Task: estimate the SCAN result for CuTaSn (P63/mmc) (remark: doubtful: it includes the strain energy of another functional's geometry).
Answer: formation energy 0.1 eV/atom

Q: What does HISS give for Ba₃B₂Ti₃O₁₂ (P6̄2m, hexagonal) (under biaxial strain of +0.8% in the (0001) plane)?
A: The calculated band gap is 4.5 eV.

Task: estimate the GGA-PBEsol result for EuRhSi (P4/nmm, tetragonal).
Answer: volume 20 Å³/atom

Q: What does MACE-MPA-0 (machine-learned potential) give for VCo₃Ga₄ (P4/mmm, tetragonal)?
A: The bulk modulus is 159 GPa.

Q: What does GGA-PBEsol give for CsKLi2ZrSe4 (P2) (-3% uniaxial strain along [100])?
A: The static dielectric constant is 11.

Q: What does AM05 give for ordered Ta₀.₈Nb₀.₂ (P1̄, triclinic)?
A: The calculated band gap is 0.0 eV.

Q: What does GGA-PBEsol give for TiRu2P2 (I4/mmm)?
A: The formation energy is -0.7 eV/atom.

Task: estimate the GGA-PBEsol result for In₂Al₂N₃As (Cmm2, orthorhombic).
Answer: lowest optical phonon at the zone centre (negative if imaginary) 85.39 cm⁻¹

Q: What does PET-OMat-S (machine-learned potential) give for La₃ZnN₃ (P4/mmm, tetragonal)?
A: The formation energy is -1.1 eV/atom.

Q: What does r²SCAN give for Mg₂NiAg (P4/mmm, tetragonal)?
A: The density of states within about 0.2 eV of the Fermi level is 0.451 states/eV per atom, the mean Fermi velocity is 6.463 10⁵ m/s, the Drude plasma energy (mean over directions) is 6.996 eV, the Drude plasma energy (in the basal plane) is 6.855 eV, the Drude plasma energy (along c) is 7.270 eV and the resistivity times mean free path, ρλ (mean over directions) is 8.704 10⁻¹⁶ Ω m².

Q: What does HSE06+D3 give for Sr₂SCl₂ (R3̄m, rhombohedral)?
A: The volume is 30 Å³/atom.

Q: What does rVV10 give for PtCuAl (P3̄m1, trigonal)?
A: The density of states within about 0.2 eV of the Fermi level is 0.311 states/eV per atom.

Task: estimate the rVV10 result for TaNb₃Mo₂C₃ (P3m1, trigonal).
Answer: calculated band gap 0.0 eV

Q: What does LDA give for NaBaP (P6̄2m, hexagonal)?
A: The formation energy is -0.8 eV/atom.

Task: estimate the rigid-ion Morse (force field) result for CaZrGeO₅ (C2/c, monoclinic) (under biaxial strain of -0.8% in the (001) plane).
Answer: energy relative to the unstrained cell 1.239 meV/atom and mean in-plane stress, positive in tension -1.828 GPa

Task: estimate the r²SCAN result for ordered Cs₀.₅Rb₁.₅Te₀.₇₅Se₀.₂₅ (Fmm2, orthorhombic).
Answer: hole mass (harmonic mean over directions) 2.270 m_e, highest zone-centre vibration of the computed cell 94.25 cm⁻¹ and energy of mixing from CsRb3Te2 and CsRb3Se2 in the P-4m2 structure 4.406 meV/atom

Q: What does PET-OMat-S+D3(BJ) (machine-learned potential) give for HP1-silicon disulfide?
A: The volume is 22 Å³/atom.
Measurements on SiS2 (I-42d) find a volume of 21.34 Å³/atom (diffraction).

Q: What does r²SCAN give for CrHfAs₂ (P3̄m1, trigonal) (under biaxial strain of +2% in the (0001) plane)?
A: The lattice constant a is 3.782 Å, the lattice constant c is 6.119 Å, the density is 8.332 g/cm³, the mean distance to the nearest neighbour is 2.632 Å, the shortest distance from Cr to its first shell of neighbours is 2.596 Å and the longest distance from Cr to its first shell of neighbours is 2.596 Å.

Q: What does SevenNet-0 (machine-learned potential) give for antifluorite lithium telluride (under biaxial strain of -1% in the (001) plane)?
A: The energy relative to the unstrained cell is 0.577 meV/atom and the mean in-plane stress, positive in tension is -0.400 GPa.

Q: What does GGA-PBEsol give for LiAuCl₂ (I4̄2d, tetragonal)?
A: The calculated band gap is 1.1 eV.

Q: What does r2SCAN+D3(BJ)-ATM give for post-perovskite calcium stannate (uniaxial strain ∥ [100]: +2%, transverse dimensions constant)?
A: The lowest optical phonon at the zone centre (negative if imaginary) is 88.17 cm⁻¹, the mean electronic relative permittivity is 3.956 and the long-wavelength refractive index (mean over directions) is 1.989.

Q: What does GGA-PBEsol give for ordered In₀.₂₅Ga₀.₂₅Al₀.₅N (I4̄2m, tetragonal) (remark: without LO-TO splitting)?
A: The highest zone-center phonon frequency is 659 cm-1.

Q: What does HLE17 give for ordered In₀.₂₅Ga₀.₇₅Te₀.₇₅Se₀.₂₅ (P3m1, trigonal)?
A: The hole mass (harmonic mean over directions) is 0.285 m_e.

Task: estimate the LDA result for ordered LiNbSe₁.₅S₀.₅ (P3m1, trigonal) (remark: without LO-TO splitting).
Answer: highest zone-center phonon frequency 425 cm-1